Simulation summary

Q: What does r2SCAN+U give for the (0 1 -2) face of MgMo2O2(PO4)2 [#1]?
A: The E_surf is 0.83 J m⁻².

Q: What does DFT-LDA give for the bismuth selenide Bi2Se3 [#166]?
A: The volume is 27.2 A^3/atom.
Experiment gives it a volume of 28.38 Å³/atom (diffraction).

Q: What does r2SCAN, without spin-orbit coupling, over all directions give for double perovskite Ba2YSbO6?
A: The conduction-band effective mass is 0.44 m₀.

Task: estimate the r2SCAN meta-GGA result for ThSbSe [#129].
Answer: area-averaged γ of the equilibrium crystal shape (ECS) 0.61 J m⁻², largest {hkl} Wulff area fraction 45 %, flatness of the minimum-surface-energy crystal shape 1, elongation of the Wulff shape 1.01, particle sphericity from the Wulff construction 0.93 and formation energy ΔEf for a 5 nm crystallite -1.318 eV atom⁻¹

Task: estimate the r2SCAN+rVV10 result for the (1 0 1) face of chalcopyrite CuGaS2.
Answer: ionisation potential from a semi-local functional 5.33 eV and electron affinity Eea calculated with a semilocal XC functional 4.05 eV

Task: estimate the BEEF-vdW result for intermetallic La3Ni2Cu3 [#63].
Answer: ΔHf -0.30 eV atom⁻¹

Q: What does r2SCAN+rVV10 give for CrB-type NbB [Cmcm]?
A: The total magnetic moment per atom is 0.00 Bohr magnetons per atom.

Q: What does r2SCAN+rVV10 give for the (100) surface of rock-salt SrS [Fm-3m]?
A: The ionisation potential from a semi-local functional is 4.85 eV and the electron affinity Eea calculated with a semilocal XC functional is 2.00 eV.

Q: What does DFT-LDA give for HgZn3Se4 [P-43m]?
A: The ΔHf is -0.53 eV atom⁻¹.

Task: estimate the r2SCAN meta-GGA result for the (1 1 3) face of intermetallic Y3HfGa12 [#123].
Answer: E_surf 0.98 J m⁻²

Q: What does HSE06 hybrid DFT give for Y2HgO4 [C2/m]?
A: The computed band-gap energy is 3.85 eV.

Task: estimate the r2SCAN meta-GGA result for LaMgGeSi [#141].
Answer: shear elastic modulus 55 GPa and Young's modulus of elasticity 132 GPa

Task: estimate the r2SCAN meta-GGA result for the platinum vanadium oxide PtVO4 [#109].
Answer: total magnetic moment per atom 0.00 Bohr magnetons per atom

Q: What does r2SCAN meta-GGA give for the yttrium scandium ruthenium oxide Y8Sc23RuO48 [#3]?
A: The theoretical density is 4.31 g/cm³, the formation energy with respect to competing phases is 51 meV per atom and the cohesion energy is 7.08 eV atom⁻¹.

Q: What does r2SCAN meta-GGA give for Li4Cu3Ni3Te2O16 [#5]?
A: The ΔHf is -1.28 eV atom⁻¹.

Task: estimate the DFT-LDA result for the cobalt nickel germanide CoNi12Ge3 [#123].
Answer: mean energy for a set of vacant lattice sites 1.26 eV

Task: estimate the r2SCAN meta-GGA result for the (1 1 0) face of intermetallic Nb3Tc [#123] (remark: on (110), next to Nb).
Answer: r2SCAN N2* dissociation barrier 0.93 eV, adsorption energy ΔE_ads of N2 dissociated into neighboring fragments, calculated with r2SCAN -2.90 eV and r²SCAN transition state energy for dissociative chemisorption of N2 -2.414 eV

Q: What does HSE06, as a correction to r2SCAN+rVV10 give for the (0 0 1) face of zirconium sulfide ZrS3 [#11]?
A: The HSE06 ionization potential is 6.62 eV and the EA (HSE06) is 4.63 eV.

Task: estimate the r2SCAN meta-GGA result for the (0 1 0) face of zinc titanium niobium oxide ZnTiNb2O8 [#15].
Answer: ionization potential (IP) 7.54 eV

Task: estimate the r2SCAN meta-GGA result for intermetallic LaIr2Al9 [#141].
Answer: transport spin polarization (negative if minority spins dominate) 0.00 %, smallest principal plasma frequency 1.84 eV, plasma frequency maximized over polarization directions 3.32 eV, ρ × λ 28.9 10⁻¹⁶ Ω m², ρ0λ along the optimal transport axis 16.8 10⁻¹⁶ Ω m² and worst-axis ρλ product 45.3 10⁻¹⁶ Ω m²

Q: What does r2SCAN meta-GGA give for the calcium iron phosphide CaFeP [#129] (remark: the magnetic order is undecided)?
A: The total magnetic moment per atom is 0.99 Bohr magnetons per atom.

Q: What does r2SCAN meta-GGA give for normal spinel Mg2SnO4 [#227]?
A: The volume is 11.2 A^3/atom.

Task: estimate the r2SCAN+rVV10 result for the tantalum palladium telluride Ta3Pd3Te14 [#11].
Answer: shear elastic modulus 18 GPa and Young's modulus of elasticity 46 GPa

Task: estimate the the study of doping limits (r2SCAN, against HSE06's band edges) result for the lutetium indium oxide LuInO3 [#185].
Answer: n-type doping limit below the CBM -1.05 eV and EF − EV at the p-type doping limit 0.94 eV